{"formula": "Nb4WSi3", "sg": "I4/mcm", "xc": "r2SCAN, from the Fermi surface", "mean plasma frequency [eV]": 3.03}
{"formula": "MoO₅S", "sg": "P1̄, #2", "xc": "r2SCAN+U", "bulk modulus [GPa]": 66}
{"formula": "CsK8Br", "sg": "I4/mmm", "xc": "r²SCAN", "remark": "relaxed again to a volume 8% larger than its try's", "phonon-limited resistivity at 300 K [μΩ cm]": 9.6}
{"formula": "Ga₃InN₄", "sg": "P4̄3m, #215", "xc": "r²SCAN", "density [g/cm³]": 6.39, "energy above competing phases [meV/atom]": 55, "cohesive energy [eV/atom]": 4.22}
{"formula": "NF₃ (trifluoramine)", "sg": "Pnma, #62", "case": "(110) facet", "xc": "r2SCAN+rVV10", "surface energy [J/m2]": 0.09}
{"formula": "Sr2TiMoO6", "sg": "Fm-3m", "xc": "r²SCAN", "largest atomic moment [μB]": 0.78, "magnetisation [T]": 0.00, "size of the spin polarisation at Fermi level [%]": 0.00, "lead of parallel spins over the best other order [meV per magnetic atom]": -89}
{"formula": "B₂CNd", "sg": "P4₂/mbc, #135", "xc": "r²SCAN", "volume [Å³/atom]": 11.8}
{"formula": "LiNi₃O₄", "sg": "Pm3̄m, #221", "case": "double counting: following, bands: r2scan, kelvin: 600, wavelength: 5000", "xc": "r2SCAN+DMFT at 600 K with no U on the anions", "paramagnet's gap in DMFT's optics [eV]": 0.0, "reflectance at 5000 nm by DMFT [%]": 78, "absorption coefficient at 5000 nm by DMFT [per μm]": 19.4, "weight of the conductivity under 0.5 eV by DMFT, as a share of the bands' [%]": 17, "solar absorptance of a flat surface by DMFT [%]": 60, "daylight transmittance of a metal's 10 nm film by DMFT [%]": 70}
{"formula": "Ba₃O₁₅Rb₂Ta₂W₂", "sg": "P3̄m1, #164", "case": "temperature: 300", "xc": "r²SCAN", "lattice thermal conductivity along c at 300 K by the Boltzmann equation in r2SCAN [W/(m K)]": 0.92}
{"formula": "CoGa₂S₄ (cobalt thiogallate)", "sg": "I4̄, #82", "xc": "Boltzmann equation in r2SCAN", "remark": "without scattering by spins", "ratio of the best direction's lattice thermal conductivity to the worst's at 300 K by the Boltzmann equation in r2SCAN": 1.30, "lattice thermal conductivity in its worst direction at 300 K by the Boltzmann equation in r2SCAN [W/(m K)]": 15.35, "mean lattice thermal conductivity in r2SCAN at 300 K [W/(m K)]": 16.87}
{"formula": "GeMnO₆Sn", "sg": "P312, #149", "xc": "r2SCAN+U", "bulk modulus [GPa]": 229}
{"formula": "InPb₂", "sg": "P3̄m1, #164", "xc": "r²SCAN", "shear modulus [GPa]": 6, "Young's modulus [GPa]": 16}
{"formula": "BeF₄Fe(111)", "sg": "Cmcm, #63", "xc": "r2SCAN+rVV10", "surface energy [J/m2]": 0.65}
{"formula": "CaLi₂S₄Sn", "sg": "I4̄2m, #121", "xc": "TASK", "calculated excess of the least direct gap over the band gap in TASK [eV]": 0.00}
{"formula": "AlNaTe₂", "sg": "I4/mcm, #140", "xc": "G0W0 from r2SCAN", "least direct gap by G0W0 from r2SCAN [eV]": 2.68, "excess of the least direct gap over the band gap by G0W0 from r2SCAN [eV]": 0.04}
{"formula": "Os₂SiV", "sg": "Fm3̄m, #225", "xc": "r²SCAN", "reflectance at 58.4 nm by TDDFT [%]": 24.6, "reflectance at 30.4 nm by TDDFT [%]": 0.68, "depth of absorption at 58.4 nm by TDDFT [nm]": 6.3, "depth of absorption at 30.4 nm by TDDFT [nm]": 23.3}
{"formula": "As₂CuYZn", "sg": "P3m1, #156", "case": "temperature: 900, bands: hse06, carriers: electrons, doping: 19", "xc": "r2SCAN's bands fitted to HSE06's (with spin-orbit coupling)", "band gap of the bands used, in HSE06 with spin-orbit coupling [eV]": 0.38}
{"formula": "BaGeSe₂(010)", "sg": "Cc, #9", "xc": "r2SCAN+rVV10", "ionization energy [eV]": 3.88}
{"formula": "NiAs-type beryllium telluride", "xc": "r²SCAN", "density [g/cm³]": 5.84, "energy above competing phases [meV/atom]": 561, "states at Fermi level [per eV per atom]": 0.11, "observed": "BeTe (zincblende, F-43m): density = 5.09 g/cm³ (calculated (X-ray) density)"}
{"formula": "ScInO3", "sg": "R-3", "xc": "G0W0 with spin-orbit coupling", "calculated band gap [eV]": 5.32}
{"formula": "As₂BaO₈Zn₂", "sg": "R3̄, #148", "case": "temperature: 300", "xc": "r²SCAN", "lattice thermal conductivity in its best direction at 300 K by the Boltzmann equation in r2SCAN [W/(m K)]": 2.59, "mean lattice thermal conductivity with one isotope of each element at 300 K by the Boltzmann equation in r2SCAN [W/(m K)]": 2.19, "share of the heat-carrying phonons' scattering that is by four-phonon collisions at 300 K by the Boltzmann equation in r2SCAN [%]": 13.2, "free path beyond which half of the heat is carried at 300 K by the Boltzmann equation in r2SCAN [nm]": 12.9, "lattice thermal conductivity along a at 300 K by the Boltzmann equation in r2SCAN [W/(m K)]": 2.59, "lattice thermal conductivity along b at 300 K by the Boltzmann equation in r2SCAN [W/(m K)]": 2.59}
{"formula": "B₄BaC₄Sr", "sg": "I422, #97", "case": "carriers: electrons", "xc": "PBEsol, with HSE06's band energies", "electron mobility from full matrix elements, along the best axis [cm²/(V s)]": 130, "electron mobility in the basal plane, where the crystal is tetragonal, trigonal or hexagonal [cm²/(V s)]": 130, "electron mobility along c, where the crystal is tetragonal, trigonal or hexagonal [cm²/(V s)]": 41, "weighted electron mobility, the mobility times the density-of-states mass to the power 3/2 [cm²/(V s)]": 130, "momentum relaxation time of electrons [fs]": 42, "size of the Seebeck coefficient with 10¹⁸ electrons per cm³, by that model [μV/K]": 470}
{"formula": "MgMoN₄W", "sg": "R3m, #160", "xc": "r²SCAN", "net magnetic moment [μB/atom]": 0.00}
{"formula": "grossite monocalcium dialuminate", "xc": "r²SCAN", "electronic permittivity": 2.68, "lowest optical vibration [cm⁻¹]": 108, "highest vibration at Γ, with the longitudinal shift [cm⁻¹]": 1007, "polar coupling factor 1/ε∞ − 1/ε0": 0.258}
{"formula": "La₈Pt₃Te₅", "sg": "R3̄m, #166", "xc": "r²SCAN", "shear modulus [GPa]": 19, "Young's modulus [GPa]": 50}
{"formula": "Co₅Ge₅Li₃Ta₂Ti₃", "sg": "R3m, #160", "case": "temperature: 600, bands: hse06, doping: 21", "xc": "Boltzmann transport at a constant relaxation time (r2SCAN's bands fitted to HSE06's, with spin-orbit coupling)", "Seebeck coefficient with 10²¹ electrons per cm³ at 600 K from the bands alone [μV/K]": -178, "conductivity mass with 10²¹ electrons per cm³ at 600 K [mₑ]": 3.55, "complexity factor with 10²¹ electrons per cm³ at 600 K": 1.2, "peak power factor with electrons at 600 K for 10 fs [μW/(cm K²)]": 25.1, "peak power factor with electrons at 600 K for 10 fs along the best axis [μW/(cm K²)]": 36.8, "ratio of the best axis's peak power factor with electrons at 600 K to the worst axis's at that doping": 17.9}
{"formula": "Lu3Sc2Ge3", "sg": "P63/mcm", "case": "spin-orbit: if heavy", "xc": "Eliashberg theory (on r2SCAN's linear response, with PBEsol's spin-orbit correction)", "superconducting temperature by isotropic Eliashberg theory in r2SCAN, with any correction for spin-orbit coupling [K]": 0.0, "superconducting temperature by anisotropic Eliashberg theory in r2SCAN, with any correction for spin-orbit coupling [K]": 0.0, "electron-phonon coupling λ in r2SCAN, with any correction for spin-orbit coupling": 0.22, "logarithmic mean energy of the phonons that couple in r2SCAN, with any correction for spin-orbit coupling [meV]": 17.0, "Sommerfeld coefficient γ in r2SCAN, with any correction for spin-orbit coupling [mJ/(mol K²)]": 12.61, "product of λ and the phonons' mean square energy in r2SCAN, with any correction for spin-orbit coupling [meV²]": 90}
{"formula": "Al₄As₂GeSe(110)", "sg": "I4̄, #82", "xc": "r²SCAN", "remark": "may be polar", "surface energy [J/m2]": 0.86}
{"formula": "monoclinic AlGaO₃", "xc": "HSE", "calculated band gap [eV]": 5.15, "observed": "AlGaO3 (alloy, R-3c): band gap = 6.45 eV (film, XPS energy-loss onset)"}
{"formula": "CaNb₂O₆Sr", "sg": "Pmn2₁, #31", "xc": "r²SCAN", "bulk modulus [GPa]": 178}
{"formula": "Fe₄SiTa₂Zn", "sg": "P4/mmm, #123", "case": "temperature: 300", "xc": "r2SCAN+rVV10", "lattice thermal conductivity in its best direction at 300 K by the Boltzmann equation in r2SCAN [W/(m K)]": 21.59, "mean lattice thermal conductivity with one isotope of each element at 300 K by the Boltzmann equation in r2SCAN [W/(m K)]": 21.44, "share of the heat-carrying phonons' scattering that is by four-phonon collisions at 300 K by the Boltzmann equation in r2SCAN [%]": 1.8, "free path beyond which half of the heat is carried at 300 K by the Boltzmann equation in r2SCAN [nm]": 83.3, "lattice thermal conductivity along a at 300 K by the Boltzmann equation in r2SCAN [W/(m K)]": 21.59, "lattice thermal conductivity along b at 300 K by the Boltzmann equation in r2SCAN [W/(m K)]": 21.59}
{"formula": "AlNO₁₂Si₃Ti₃", "sg": "R3, #146", "xc": "r²SCAN", "remark": "without LO-TO splitting", "highest zone-center phonon frequency [cm-1]": 983}